DFT results

ScAlCO in P6_3mc, No. 186 was studied in r²SCAN, where its band gap at 300 K in r2SCAN equals 1.29 eV.
Within r²SCAN, RhPSe in P2_13, No. 198 is found to have a band gap at 300 K in r2SCAN of 1.22 eV.
In experiments on CdSiAs2 (I-42d), the band gap is 1.6 eV. chalcopyrite cadmium silicon arsenide was studied in r²SCAN, where its band gap at 300 K in r2SCAN equals 0.93 eV.
monoclinic barium orthotitanate was studied in r²SCAN, where its band gap at 300 K in r2SCAN equals 4.02 eV.
When MgO (Fm-3m) is measured, the band gap is 7.8 eV (magnesia). MgO (magnesium oxide) was studied in r²SCAN, where its band gap at 300 K in r2SCAN equals 4.89 eV.
As measured, Ga4As3P (alloy, F-43m) has a band gap of 1.72 eV (film, photoluminescence). Ga4As3P in P-43m, No. 215 was studied in r²SCAN, where its band gap at 300 K in r2SCAN equals 1.13 eV.